DFT results

According to r²SCAN, Al2As3In (Imm2) (at 4 GPa) has an atomic volume of 23.3 Å^3/atom.
According to SCAN, AuKTe2 (P4/mbm) has an atomic volume of 33.4 Å^3/atom.
According to HSE06, O3Ti2 (Immm) has an atomic volume of 10.4 Å^3/atom. In the lab, O3Ti2 (R-3c) shows a volume of 10.53 Å³/atom (diffraction).
At the PET-OMAD-S+D3(BJ) (machine-learned potential) level, Cl2PdS2 (C2/m) shows an atomic volume of 19.2 Å^3/atom.
At the r²SCAN level, Al2CuRu (Fm-3m) shows an atomic volume of 13.1 Å^3/atom.
At the vdW-DF-C09 level, BiRb2Te4Y (P2/m) shows an atomic volume of 37.1 Å^3/atom.
According to rVV10, ClGa (C2/m) (remark: doubtful: it relaxed to a cell whose proportions differ from the given one's by over 8%) has an atomic volume of 27.4 Å^3/atom.
At the PBEsol level, OsV2 (P-3m1) shows an atomic volume of 13.1 Å^3/atom.
At the PET-OMAD-S (machine-learned potential) level, stannite Ag2CdGeSe4 shows an atomic volume of 25.7 Å^3/atom.
At the HSE06 level, Cu2In2TiZn2Zr (P-4m2) shows an atomic volume of 16.6 Å^3/atom.
According to HSE06, BaPdSe (Cmcm) has an atomic volume of 25.6 Å^3/atom.
According to PET-OMat-S (machine-learned potential), B2LuO6Sc (R-3) (+1% axial strain in the [0001] direction) has an atomic volume of 10.9 Å^3/atom.
At the HSE06 level, GaIn4P5 (I-4) shows an atomic volume of 24.5 Å^3/atom.
According to B1WC, MgTe (P42/mnm) (at 4 GPa) has an atomic volume of 23.9 Å^3/atom. Experimentally, MgTe (P63mc) at ambient pressure has a volume of 33.00 Å³/atom (diffraction).
According to HSE06, AgNiTi2 (P4mm) has an atomic volume of 15.1 Å^3/atom.
At the MACE-MPA-0 (machine-learned potential) level, NbSi2 (Cmcm) (-1.2% (001) biaxial strain) shows an atomic volume of 14.7 Å^3/atom. In experiments on unstrained NbSi2 (P6222), the volume is 14.60 Å³/atom (diffraction).
At the WC level, MgRhZn (Imma) shows an atomic volume of 15.5 Å^3/atom.
According to PBEsol, CaInN3Sr2 (P4/mmm) has an atomic volume of 18.8 Å^3/atom.
At the HSE06 level, MgO5Zn4 (I4/mmm) shows an atomic volume of 9.7 Å^3/atom.
According to r²SCAN, AlAsGaSb (Pmc21) has an atomic volume of 25.9 Å^3/atom.
At the PBEsol level, Co3Fe2Mn (P4mm) (remark: doubtful) shows an atomic volume of 10.3 Å^3/atom.
At the r²SCAN level, MgTi2Zr3 (P4/mmm) shows an atomic volume of 21.3 Å^3/atom.
At the r²SCAN level, Al2BInN3P (Amm2) shows an atomic volume of 12.3 Å^3/atom.
According to vdW-DF3-opt2, wurtzite-derived Mg2N3P has an atomic volume of 10.9 Å^3/atom. Experimentally, it has a volume of 10.87 Å³/atom (diffraction).
At the rVV10 level, Ca2Cl8GeSn (P-1) shows an atomic volume of 27.7 Å^3/atom.
At the r2SCAN+rVV10 level, AlAu3 (Immm) shows an atomic volume of 16.6 Å^3/atom.
According to PET-OMat-S (machine-learned potential), Al2As3In4NSb2 (Pm) has an atomic volume of 27.0 Å^3/atom.
According to HSE06, Ba2GaPd3 (Pmm2) has an atomic volume of 26.7 Å^3/atom.
According to vdW-DF-cx, NbRhSi (F-43m) has an atomic volume of 16.9 Å^3/atom. When NbRhSi (Pnma) is measured, the volume is 14.48 Å³/atom (diffraction).
At the BEEF-vdW level, hcp Ni (P63/mmc) shows an atomic volume of 11.1 Å^3/atom. As measured, Ni (Fm-3m) has a volume of 10.94 Å³/atom (293 K, diffraction).
According to HISS, FeHfNb (Imma) has an atomic volume of 16.5 Å^3/atom.
At the r²SCAN level, alpha-SSn (Pnma) (+1.5% (001) biaxial strain) shows an atomic volume of 25.8 Å^3/atom. In experiments on unstrained SSn (Pnma), the volume is 24.19 Å³/atom (diffraction).